Computed values

Calculations on the (100) Al2In3P5 surface (C2/m) (slab thickness = 16.2 Å) with PBEsol yield a theoretical E_g of 0.00 eV. In experiments on Al2In3P5 (alloy, P63mc), the band gap is 2.23 eV (nanostructure, 300 K, photoluminescence).
With N12, we obtain for BaSrGe2 (Pmc21) a density of states within about 0.4 eV of the Fermi energy of 0.529 states/eV per atom.
With PBEsol, we obtain for Al_{i}[0] in AlIn4P4Sb (Cm) (30-atom supercell, referenced to the pure elements) (remark: doubtful) a ΔE_f of 1.92 eV.
With HSE06, we obtain for Ni2CoV (P4/mmm) (remark: doubtful: it includes the strain energy of another functional's geometry) a ΔE_mix vs. Pm-3m VCo3 and Pm-3m VNi3 of 34.29 meV/atom.
Calculations on Al4NiPt2Cu (Pmmm) with optB88-vdW yield a V/N of 13.7 Å3/atom.
Calculations on the (110) AlNi2Sc surface (Fm-3m) (slab thickness = 4.2 Å) with PBEsol yield a theoretical E_g of 0.00 eV.
With r2SCAN+D3(BJ), we obtain for an isolated sheet of Sb4S2SeTe3 (Cm) (2-layer-thick film) an average nearest-neighbor distance ⟨d_NN⟩ of 2.788 Å, a thickness between the outermost atoms of 17.16 Å and a mean interlayer distance of 9.982 Å.
With PBEsol, we obtain for P_{N} in FeBa3N3 (P63/m) (1 in every 12 substituted) an energy of substitution of 0.48 eV.
Calculations on AgCu2Al3In (Amm2) with PET-OMat-S (machine-learned potential) yield a heat of formation of 0.02 eV per atom.
Calculations on O_{i}[0] in Zn4S3Te (Cm) (32-atom supercell) with B3PW91 yield a theoretical largest energy gap near the Fermi level of 2.134 eV and a theoretical energy separation between the highest filled and lowest empty states of 2.134 eV.
Calculations on the (100) surface of Li2PtF6 (P42/mnm) (9.3 Å film) with HISS yield a theoretical minimum vertical band gap of 2.086 eV.
With BEEF-vdW, we obtain for Hf5ZrCoIn2 (Amm2) a heat of formation of -0.18 eV per atom.
Calculations on the (001) YSrO surface (C2/m) (slab thickness = 7.8 Å) with r2SCAN+D3(BJ)-ATM yield a density of states within about 0.2 eV of the Fermi energy of 0.743 states/eV per atom.
With r2SCAN, we obtain for V_{As}[0] (4-fold site) in Cd2Mg2CsAs3 (Pmmm) (32-atom supercell) a mean outward displacement of first-shell atoms from the defect site of -0.122 Å and a displacement d_max of the most displaced host atom of 0.349 Å.
Calculations on Fe substituting for Pt in Y2Pt2Sn (P4/mbm) (1 in 12) with PBEsol+DMFT yield a largest paramagnetic-state d-shell local moment at long times of 2.088 Bohr magnetons and a highest instantaneous on-site magnetic moment of the d electrons of 2.442 Bohr magnetons.
With PBEsol, we obtain for the (001) Pb2STe surface (C2/m) (slab thickness = 21.5 Å) a surface energy of 0.37 J/m2.
Calculations on the (10-11) W4Nb3 surface (R-3m) (slab thickness = 7.7 Å) with WC yield a density of states within about 0.2 eV of the Fermi energy of 0.893 states/eV per atom.
With HISS, we obtain for Ag2CaSrAs2 (P-3m1) a CBM effective mass of 0.06 m0.
Calculations on Ir_{Ge} in Ti5Ge3 (P63/mcm) (1 in every 12 substituted) with r2SCAN yield an energy of substitution of 0.51 eV.
With SOGGA, we obtain for GaTi4C2S (P-6m2) a density of states within about 0.2 eV of the Fermi energy of 0.287 states/eV per atom.
With r2SCAN+D4, we obtain for a neutral Bi vacancy (site 1 of 2) in a sheet of Bi2O2BrI (24-atom cell, from the pure elements) (remark: doubtful) a ΔE_f of 5.84 eV.
Calculations on the (11-20) surface of Ca4Ag2ZnGa (R-3m) (12.8 Å film) with HSE06 (remark: doubtful: it includes the strain energy of another functional's geometry) yield a surface energy of 0.67 J/m2.
With HSE06, we obtain for the (010) TaYN2 surface (Pnma) (slab thickness = 8.0 Å) a theoretical E_g of 0.00 eV.
Calculations on Mg2InPN4 (Pmn21) with r2SCAN+D4 yield a CBM effective mass of 0.30 m0.
With r2SCAN, we obtain for the (100) SnTiZr surface (I4/mmm) (slab thickness = 7.9 Å) a WF of 4.06 eV.
Calculations on Ni3CoRu2 (P3m1) with PET-OMat-S (machine-learned potential) yield a C44 of 78.96 GPa, a Poisson's ratio (Hill) of 0.307, a v_L (polycrystal) of 5.893 km s⁻¹, a transverse wave speed c_T in a polycrystalline solid of 3.110 km s⁻¹ and a Debye temperature from elastic wave velocities of 451.5 K.
Calculations on the (110) surface of In8Sn (I4/mmm) (13.6 Å film) with r2SCAN yield an average nearest-neighbor distance ⟨d_NN⟩ of 3.202 Å, a slab thickness between the outermost nuclei of 11.37 Å and a minimum atomic pair distance r_min of 3.167 Å.
Calculations on the (11-20) Li4NaNBr2 surface (R-3m) (slab thickness = 7.6 Å) with HSE06 yield a theoretical minimum vertical band gap of 2.180 eV.
With MACE-MPA-0 (machine-learned potential), we obtain for CuRbH2 (Fd-3m) a K_0 of 37 GPa.
Calculations on a neutral Mo-on-Co antisite (site 2 of 2) in MoRu4Co3 (Cmm2) (32-atom cell, from the pure elements) with r2SCAN (remark: doubtful) yield a ΔE_f of -0.57 eV.
With PBEsol, we obtain for Ni2Co2Ge3Si5 (Cm) a K_0 of 159 GPa.
With HSE06, we obtain for a (100) slab of AgBS2 (thickness: approx. 13 Å, indexing: ordered cell) an IP of 6.37 eV.